When PdSb₂ in C2/c ((001) biaxial strain, ε = -1.2%) is calculated with r²SCAN, the atomic volume is 26 Å³ per atom. In experiments on unstrained PdSb2 (Pa-3), the volume is 22.45 Å³/atom (diffraction). When θ-Ni2Si in P63/mmc is calculated with r²SCAN, the formation enthalpy is -0.5 eV per atom. When Ni2Si (anti-PbCl2 type, low-temperature form, Pnma) is measured, the formation enthalpy is -132 kJ/mol, or -0.455 eV/atom (298 K). When rhombohedral K₂Sn₂O₃ is calculated with PBE, the softest optical mode frequency at q = 0 (negative if unstable) is -66.57 1/cm. When ordered Ta₀.₅Nb₀.₅Sb in Imm2 is calculated with PBEsol, the atomic volume is 21 Å³ per atom. When Pb₂ScBiO₆ in P4/mmm is calculated with MACE-MPA-0 (machine-learned potential), the softest optical mode frequency at q = 0 (negative if unstable) is -114.1 1/cm. We ran r²SCAN on GeC in Pm and found that its unit-cell parameter a is 5.094 Å, its cell parameter along the b axis is 2.802 Å, its c lattice constant is 10.54 Å, its D_calc is 5.607 g/cm^3, its average nearest-neighbour interatomic distance is 1.798 Å and its conventional-cell β is 91.38 degrees. When ScGe₂SbTe₅ in P3m1 is calculated with LDA (remark: doubtful), the effective mass of electrons is 0.60 m₀. When Cs₂ZrI₆ in Fm3̄m is calculated with PBEsol, the D_calc is 4.835 g/cm^3, the average nearest-neighbour interatomic distance is 3.121 Å, the unit-cell parameter a is 11.54 Å and the mean distance between the zirconium site and the 6 closest atoms is 2.847 Å. Experimentally, it has a = 11.613 Å (K2PtCl6 type). We ran PBEsol on ordered CdS₀.₆Se₀.₄ in R3m ((112̄0) biaxial strain, ε = -1.5%) and found that its effective mass of electrons is 0.09 m₀. When Pt2Ge in P63/mmc is calculated with PBEsol, the unit-cell parameter a is 4.195 Å, the c lattice constant is 6.002 Å, the D_calc is 16.80 g/cm^3, the average nearest-neighbour interatomic distance is 2.564 Å, the minimum first-shell distance around Ge is 2.422 Å and the d_max from Ge to its first coordination shell is 2.422 Å. We ran PBE+D3(BJ) on ordered LaCl₁.₅I₁.₅ in Amm2 (uniaxial ε_[100] = +1.5%, ε_⊥ = 0) (remark: without LO-TO splitting) and found that its highest-frequency Γ mode without LO–TO splitting is 212 1/cm. When NaCl-type LiI (at 3 GPa) is calculated with PBE, the computed lowest direct bandgap is 4.752 eV. Experiment gives LiI (rock salt, Fm-3m) at ambient pressure a band gap of 6.1 eV (mostly low-temperature values).